Calculated properties

At the r2SCAN+rVV10 level, AuBiCa2 (P21/m, #11) shows an E_f of -1.0 eV per atom.

According to r2SCAN meta-GGA, AgF7Ir (C2, #5) has an E_f of -1.6 eV per atom.

At the HSE06 hybrid DFT level, Li2Ni2O6Te (Cm, #8) shows an E_f of -1.6 eV per atom.

According to r2SCAN meta-GGA, FeIr3 (Cmmm, #65) has an E_f of -0.1 eV per atom.

At the DFT (PBE) level, SrCd2Ge2 (I4/mmm) shows an E_f of -0.3 eV per atom.

At the r2SCAN+rVV10 level, BaBr6Ca2 (Pnma, #62) shows an E_f of -2.4 eV per atom.

At the r2SCAN+rVV10 level, CsPdF5 (P-1) shows an E_f of -2.1 eV per atom.

In the lab, FeHO2 (goethite, Pnma) shows a formation enthalpy of -558.98 kJ/mol (298 K). According to r2SCAN+U, FeHO2 (Cm, #8) has an E_f of -1.4 eV per atom.

According to r2SCAN+U, BeCdCrF4 (P4/n, #85) has an E_f of -2.5 eV per atom.

When Bi2Ge2Te5 (P-3m1) is measured, the formation enthalpy is -210 kJ/mol (powder, 298 K, EMF of concentration cells). At the r2SCAN+D4 level, hexagonal Bi2Ge2Te5 shows an E_f of -0.1 eV per atom.

According to r2SCAN+rVV10, AgP2S6Sb (P-31c, #163) has an E_f of -0.3 eV per atom.

At the r2SCAN+rVV10 level, BrClV (P3m1, #156) shows an E_f of -1.5 eV per atom.

When (NH4)2ReCl6 (Fm-3m) is measured, the formation enthalpy is -1036 kJ/mol. At the r2SCAN+rVV10 level, (NH4)2ReCl6 (Fm-3m) shows an E_f of -0.8 eV per atom.

According to r2SCAN meta-GGA, SrOs2O6 (C2/m) has an E_f of -1.7 eV per atom.

According to r2SCAN+U, Cr2F6K (P21/c, #14) has an E_f of -3.0 eV per atom.

Experimentally, Sm2O3 (phase not stated) has a formation enthalpy of -430 kcal/mol (298 K). At the r2SCAN meta-GGA level, Sm2O3 (R-3) shows an E_f of -3.6 eV per atom.

According to r2SCAN meta-GGA, Cs2Al2O(AsO4)2 (P-1) has an E_f of -2.3 eV per atom.

At the DFT (PBE) level, AuHf2 (I4/mmm, #139) shows an E_f of -0.4 eV per atom.

At the r2SCAN meta-GGA level, CrO6Rb3Sc2 (C2/m, #12) shows an E_f of -2.6 eV per atom.

According to r2SCAN+rVV10, NaSe2Ta (P63/mmc, #194) has an E_f of -1.1 eV per atom.

According to r2SCAN+U, O4V3 (Imma, #74) has an E_f of -2.4 eV per atom.

According to r2SCAN meta-GGA, Zr2SnGeTe2 (I4/mmm) has an E_f of -0.8 eV per atom.

According to r2SCAN+rVV10, Mg3NP (Imma, #74) has an E_f of -0.9 eV per atom.

At the r2SCAN meta-GGA level, CsAcHgTe3 (Cmcm) shows an E_f of -1.3 eV per atom.

At the DFT (PBEsol) level, AlLaPt (Pnma, #62) shows an E_f of -1.0 eV per atom.

At the r2SCAN+rVV10 level, GeLi2Pt (F-43m, #216) shows an E_f of -0.6 eV per atom.

According to r2SCAN meta-GGA, AlGaLa2O6 (R-3, #148) has an E_f of -3.3 eV per atom.

At the r2SCAN meta-GGA level, GePtTi6 (Pm-3, #200) shows an E_f of -0.6 eV per atom.

As measured, IRb (Fm-3m) has a formation enthalpy of -328 kJ/mol (298 K). According to r2SCAN+rVV10, IRb (P63/mmc, #194) has an E_f of -1.7 eV per atom.

According to r2SCAN meta-GGA, CsPb4Pd3Tl (P6/mmm, #191) has an E_f of -0.3 eV per atom.

According to DFT (PBE), TaSiAs (P4/nmm) has an E_f of -0.5 eV per atom.

Measurements on NdTe (Fm-3m) find a formation enthalpy of -72 kcal/mol (298 K). At the r2SCAN+rVV10 level, NdTe (Fm-3m) shows an E_f of -1.7 eV per atom.